- BaIrGe3 [I4mm, #107]: r²SCAN atomic volume 21.3 A^3/atom
- WMo3N8 [P-6m2, #187]: r²SCAN atomic volume 9.5 A^3/atom
- Sc4Si3 [P2_1/c, #14]: r²SCAN atomic volume 19.1 A^3/atom
- NaLiCuOF2 [P1, #1]: r²SCAN atomic volume 10.4 A^3/atom
- RhHgCd [Pmmm, #47]: r2SCAN+rVV10 atomic volume 20.6 A^3/atom
- DyTiGe3 [P6_3/mmc, #194]: r²SCAN atomic volume 19.2 A^3/atom
- CaCN2 [R-3m, #166]: r²SCAN atomic volume 14.5 A^3/atom; vs observed: volume = 14.54 Å³/atom (diffraction)
- Tm2S3 [C2/m, #12]: r²SCAN atomic volume 29.9 A^3/atom; vs observed: Tm2S3 (R-3c): volume = 24.11 Å³/atom (diffraction)
- Cu2SiO3 [I4/mmm]: r²SCAN atomic volume 16.0 A^3/atom
- LaAu3C3 [C2/m]: r²SCAN atomic volume 17.4 A^3/atom
- CrMoF7 [P-1]: r2SCAN+U atomic volume 13.0 A^3/atom
- Ca4SiO2 [C2/m, #12]: r²SCAN atomic volume 19.1 A^3/atom
- SnGeC [P-1]: r²SCAN atomic volume 22.3 A^3/atom
- TcNiSi2 [P2_1, #4]: r²SCAN atomic volume 12.3 A^3/atom
- MnSb2Se5 [P2_1/m, #11]: r2SCAN+rVV10 atomic volume 26.3 A^3/atom
- RbB4CN3 [Amm2]: r2SCAN+rVV10 atomic volume 14.1 A^3/atom
- CuIn3O6 [Ia-3, #206]: r²SCAN atomic volume 12.3 A^3/atom
- Mg2MnAl2V3O2(PO4)4(OH)F [Pm, #6]: r2SCAN+U atomic volume 11.9 A^3/atom
- Mo2O3 [R-3c]: r²SCAN atomic volume 10.4 A^3/atom
- CO2 [Pbcn, #60]: r²SCAN atomic volume 15.1 A^3/atom; vs observed: CO2 (Pa-3): volume = 14.82 Å³/atom (150 K, diffraction)
- SnSi3 [Cm, #8]: r²SCAN atomic volume 22.2 A^3/atom
- VRu2B [P2_1/c, #14]: r²SCAN atomic volume 11.3 A^3/atom
- CaCoC [P21/c]: r²SCAN atomic volume 14.3 A^3/atom
- MgCoTe3 [P2_1/m, #11]: r2SCAN+rVV10 atomic volume 24.5 A^3/atom